Calculations on CdMg<sub>2</sub>O<sub>6</sub>Zn<sub>3</sub> (P3m1, #156) with GGA-PBEsol yield a computed bandgap energy of 1.14 eV.
In experiments on SiO2 (amorphous), the electron mass is 0.5 m_e (film, tunnelling effective mass, thermally grown thin oxide, Fowler-Nordheim tunnelling). Calculations on silicon(IV) oxide (Ima2, #46) (+2% biaxial strain in the (001) plane) with r²SCAN yield an effective mass of electrons of 0.60 m₀.
Calculations on B12GeC2 (Cm) (-1.2% uniaxial strain along [001]) with GGA-PBEsol yield an effective mass of electrons of 0.44 m₀.
Calculations on CeGd<sub>3</sub>O<sub>4</sub> (Amm2, #38) (at 5 GPa) with GGA-PBE yield a longest Ce bond length in the first coordination shell of 2.301 Å and a volumetric strain of -4.732 %.
With RPBE, we obtain for BaCaTi$_{2}$O$_{6}$ (No. 123) (+3.6% shear strain between [110] and [001]) an effective mass of electrons of 0.60 m₀.
With PET-OMat-S (machine-learned potential), we obtain for SrLi4CTe (R3m) (at 6 GPa) a lowest optical phonon frequency at Γ (imaginary shown as negative) of 82.47 1/cm.
Calculations on HfZrO4 (C2/m) (on the lattice of HfTiO4) with GGA-PBEsol yield a lowest optical phonon frequency at Γ (imaginary shown as negative) of -104.6 1/cm.
Measurements on unstrained KF (Fm-3m) find a volume of 19.11 Å³/atom (diffraction). Calculations on KF (Fm-3m) (+2% uniaxial strain along [001]) with GGA-PBEsol yield a V/N of 19.0 Å3/atom.
With LDA, we obtain for GePb<sub>3</sub>Se<sub>4</sub> (P4/mmm, #123) a ΔH<sub>f</sub> of -0.40 eV/atom.
Calculations on Na8InHg3Pb4 (P-6m2) (-1.5% biaxial strain in the (0001) plane) with GGA-PBE yield a lattice strain Δd/d<sub>0</sub> of the (0001) planes of 0.547 %.
With GGA-PBEsol, we obtain for ordered AlP<sub>0.5</sub>As<sub>0.5</sub> (R3m, #160) (-0.5% biaxial strain in the (0001) plane) a total (electronic + ionic) dielectric constant of 11.0.
Calculations on carborundum (Pmm2, #25) (+1.5% biaxial strain in the (100) plane) with SevenNet-0 (machine-learned potential) (remark: doubtful: it relaxed to a cell whose proportions differ from the given one's by over 8%) yield an E(ε) − E(0) of 4.349 meV atom⁻¹ and a direction-averaged in-plane stress σ<sub>ip</sub> (positive for tension) of 4.296 GPa.
Calculations on AgTaW<sub>3</sub> (Cm, #8) (+1% uniaxial strain along [001]) with GGA-PBEsol yield a V/N of 16.3 Å3/atom.
With GGA-PBEsol, we obtain for Pb<sub>4</sub>Se<sub>5</sub>Sn (I4/mmm, #139) a ΔH<sub>f</sub> of -0.58 eV/atom.
With PBE+D3(BJ), we obtain for ordered WS<sub>1.75</sub>Se<sub>0.25</sub> (P3m1, #156) a lattice parameter a of 3.169 Å, a c of 24.43 Å, a D<sub>calc</sub> of 8.121 g/cc, a mean nearest-neighbor separation of 2.419 Å, a distance from tungsten to the closest atom in its first coordination shell of 2.403 Å and a longest W bond length in the first coordination shell of 2.524 Å.
With GGA-PBEsol, we obtain for rhombohedral LaGaO3 (R-3c) a relative energy E<sub>rel</sub> (reference: Pm-3m structure) of -50.73 meV atom⁻¹.
Calculations on Mo3Al5 (P4/mmm) with GGA-PBEsol yield a computed bandgap energy of 0.00 eV.
With r2SCAN+rVV10, we obtain for germanous oxide (P4/nmm, #129) a hole effective mass m<sub>h</sub>* harmonically averaged over directions of 1.349 m₀.
With CHGNet 0.3.0 (machine-learned potential), we obtain for Ba<sub>2</sub>O<sub>6</sub>SnTi (Fm-3m, #225) (at 6 GPa) a V/N of 13.4 Å3/atom.
As measured, Fe (Im-3m) has a longitudinal speed of sound of 5.95 km/s (polycrystal, 295 K), a transverse speed of sound of 3.2 km/s (isotropic average) and a Debye temperature of 453 K (calorimetric, fitted to heat capacity curve). Calculations on bcc elemental iron (Im-3m, #229) with SevenNet-0 (machine-learned potential) yield a v<sub>L</sub> (polycrystal) of 4.593 km/s, a shear sound speed (polycrystalline) of 2.627 km/s and a θ<sub>D</sub> from the mean sound velocity of 384.8 K.
In experiments on SnO2 (P42/mnm), the volume is 11.92 Å³/atom (diffraction). With MACE-MPA-0+D3(BJ) (machine-learned potential), we obtain for tin(IV) oxide (P6<sub>2</sub>22, #180) a V/N of 22.5 Å3/atom.
Calculations on a sheet of SnBiSbTe4 (+1.5% biaxial strain in its plane) with PET-OMAD-S (machine-learned potential) yield an E(ε) − E(0) of 2.314 meV atom⁻¹ and an avg. in-plane σ<sub>2D</sub> (tension > 0) of 1.057 N/m.
Calculations on PdPt<sub>2</sub>Si (Pmc2<sub>1</sub>, #26) with GGA-PBEsol yield a D<sub>calc</sub> of 14.59 g/cc, a mean nearest-neighbor separation of 2.356 Å, a lattice parameter a of 2.804 Å, a unit-cell edge length b of 7.755 Å, a c of 5.493 Å and an avg. NN distance at the Pd site (8 neighbors) of 2.670 Å.
In experiments on Ni (Fm-3m), the saturation moment per atom is 0.6 μB (bulk). With r²SCAN, we obtain for fcc nickel a magnetization M of 0.72 μB/atom.